Calculations on the bismuth scandium molybdenum sulfide Bi15Sc16MoS48 (space group No. 146) with r2SCAN meta-GGA yield a bulk modulus B_0 of 67 GPa.

With r2SCAN meta-GGA, we obtain for the (10-13) surface of yttrium indium nitride Y4InN3 (space group No. 194) (remark: perhaps lowered by a distortion) a surface energy σ of 1.48 J/m².

Calculations on LaAgOTe (space group No. 129) with r²SCAN+rVV10 yield an atomic volume of 22.0 Å³/atom.

With band alignment in G0W0 (on r²SCAN's bands), we obtain for the (0001) surface of tungsten molybdenum selenide W3MoSe8 (space group No. 187) a quasiparticle ionisation energy (IE) from G_0W_0 of 5.59 eV and an electron affinity χ of the lowest-energy surface from G_0W_0 of 4.21 eV.

Calculations on LaCu3 intermetallic (space group No. 63) with r2SCAN meta-GGA yield a crystal density of 7.79 g/cm^3, a ΔE vs. competing phases of 25 meV atom⁻¹ and a total density of states (TDOS) at E_F of 0.47 per eV per atom.

With r²SCAN+rVV10, we obtain for the potassium samarium telluride KSmTe2 (space group No. 166) a bulk modulus B_0 of 31 GPa.

Calculations on Ca4Mg3 (space group I4/mmm) with r2SCAN meta-GGA yield a ΔH_f of -0.07 eV/atom.

With HSE06 hybrid DFT, we obtain for the barium gallium arsenide BaGa2As2 (space group No. 14) a calculated band gap of 1.75 eV.

Calculations on a N interstitial in nickel boride Ni5B2 (space group No. 15) with DFT (PBEsol) yield a binding energy of a single interstitial N atom of -1.09 eV, a relaxation volume Ω_rel of an interstitial nitrogen atom of 6.3 Å³ and a ΔM_tot of the cell on adding one N atom of 0.00 μ_B.

Calculations on La2MgNiO6 (space group R-3) with r²SCAN+U yield a surface oxygen vacancy formation energy of 0.44 eV.

Calculations on the strontium aluminum tantalum oxide SrAlTaO5 (space group No. 15) with G0W0 with the Bethe-Salpeter equation (from r²SCAN) yield a lowest direct exciton energy (G0W0+BSE) of 5.26 eV and a calculated exciton binding energy E_b accounted for in the optical band gap of 1.20 eV.

With HSE06 with spin-orbit coupling where it matters, averaged at 300 K, over all directions, we obtain for CuAu-ordered Ga2SbAs (space group P-4m2) an average hole effective mass (HSE06) of 0.29 m_e.

Calculations on Sc4SbTe4 (space group C2/m) with r²SCAN+rVV10 yield a surface energy of the most stable facet and termination of 0.49 J/m² and a work function ϕ of the energetically favoured termination of the easiest-to-form crystal face of 4.35 eV.

Calculations on MgCN2 (space group I-42d) with r²SCAN+rVV10 yield a ΔH_f of -0.68 eV/atom. In the lab, MgCN2 (R-3m) shows a formation enthalpy of -252.3 kJ/mol.

Calculations on B-tantala with HSE06 hybrid DFT yield a calculated band gap of 4.73 eV. Experiment gives Ta2O5 (Amm2) a band gap of 4.0 eV (powder, diffuse reflectance).

Calculations on double perovskite Ba2MgWO6 (space group Fm-3m) with G0W0 with the Bethe-Salpeter equation (from r²SCAN) yield a calculated optical energy gap from BSE on top of G0W0 of 3.83 eV, a lowest direct exciton energy (G0W0+BSE) of 3.89 eV and a calculated exciton binding energy E_b accounted for in the optical band gap of 1.04 eV.

Calculations on stannite-type Cu2HgGeS4 with r2SCAN meta-GGA yield an atomic volume of 19.9 Å³/atom. Experiment gives Cu2HgGeS4 (I-42m) a volume of 19.84 Å³/atom (diffraction).

Calculations on LiRhBi2 (space group Cmcm) with r2SCAN meta-GGA yield an atomic volume of 23.3 Å³/atom.

Calculations on the bismuth zirconium oxide Bi2Zr4O11 (space group No. 15) with an optimally tuned hybrid (PBE-based) yield a tuned fraction of short-range exact exchange of 25.1 % and a spread of the WF selected for tuning of 1.16 Å².

Calculations on the strontium niobium oxide SrNb2O4 (space group No. 57) with r2SCAN meta-GGA yield a crystal density of 5.97 g/cm^3, a ΔE vs. competing phases of -28 meV atom⁻¹ and a cohesive energy per atom of 6.61 eV/atom.

With the study of a defect (r²SCAN, against HSE06's band edges, with one trapped carrier's self-interaction removed), we obtain for Na replacing Zn in CdZn4Se4S (space group No. 44) a defect formation energy for a midgap Fermi level, minimized over the allowed atomic chemical potentials of 0.63 eV.

With r²SCAN, against HSE06's band edges, we obtain for Cu replacing Zn in zinc molybdenum oxide Zn2Mo3O8 (space group No. 186) a donor level below the CBM of 2.13 eV, an ionization energy of the deepest defect level, measured from the nearer band edge of 1.23 eV, an acceptor level position above E_v of 1.70 eV, a classical capture barrier height in the configuration coordinate diagram of 0.93 eV and an acceptor-related emission peak energy of 1.27 eV.

Calculations on the rubidium sodium cerium fluoride Rb2NaCeF6 (space group No. 225) with r²SCAN+U yield a shear modulus of elasticity of 16 GPa and an E of 43 GPa.

Calculations on Rb3KO2 (space group C2/m) with r2SCAN meta-GGA yield an atomic volume of 24.7 Å³/atom.

Calculations on the (111) surface of L12 NbRu3 with r2SCAN meta-GGA yield a *H2O adsorption energy ΔE from r2SCAN of -0.71 eV, a *NH3 adsorption energy ΔE from r2SCAN of -1.02 eV and an E_ads(H2O) − E_ads(NH3) (r2SCAN) of 0.31 eV.

With r2SCAN meta-GGA, we obtain for cubic perovskite KPaO3 an atomic volume of 16.5 Å³/atom.

Calculations on cubic yttria with HSE06 hybrid DFT yield a calculated band gap of 5.65 eV. When it is measured, the band gap is 5.6 eV (cubic).

With r²SCAN+rVV10, we obtain for the (310) surface of Mg2CdSeS2 (space group No. 36) a surface energy σ of 0.61 J/m².

Calculations on beta-W-type Nb3In with r2SCAN meta-GGA yield an atomic volume of 18.7 Å³/atom. In the lab, it shows a volume of 18.64 Å³/atom (diffraction).

Calculations on the (102) surface of lithium barium telluride Li2BaTe2 (space group No. 139) with r2SCAN meta-GGA yield a surface energy σ of 0.36 J/m².

Calculations on the (0001) surface of MgAl2Se2S2 (space group R-3m) with r²SCAN+rVV10 yield a valence band maximum below the vacuum level of 5.85 eV.

Calculations on spinel mercury chromite with r²SCAN+rVV10 (remark: the magnetic order is undecided) yield a maximum on-site magnetic moment of 2.46 μ_B, a magnetization of 0.86 T and a FM stabilisation energy against the most favourable competing order of 0.0 meV per magnetic atom. In the lab, it shows an ordered moment of 1.74 μB (for Cr, assuming a single magnetic phase, at a low temperature, by neutron diffraction, on a polycrystal).